Simulation summary

PBEsol predicts that Sc2GeS in R-3m, rhombohedral has a bulk modulus of 90 GPa. PET-OMat-S (machine-learned potential) predicts that Ni2AgSn4 in R-3m, rhombohedral has a bulk modulus of 74 GPa. PBEsol predicts that Ba2Cu2O3 in C2/m, monoclinic has a bulk modulus of 52 GPa. PBEsol predicts that Nb4Pd3PtGe4 in Pm has a bulk modulus of 203 GPa. LDA predicts that ZnSnSb2 in I-42d has a bulk modulus of 51 GPa. Measurements on it find a bulk modulus of 52.6 GPa (polycrystal, from pulse-echo speeds of sound extrapolated to zero porosity). PBEsol gives Cs2PbF2Cl2 in I4/mmm, tetragonal a bulk modulus of 24 GPa. SevenNet-0 (machine-learned potential) predicts that Tc2PdPtO8 in P-1, triclinic has a bulk modulus of 200 GPa. PBEsol predicts that MoRh3Al2 in P4/mmm, tetragonal has a bulk modulus of 240 GPa.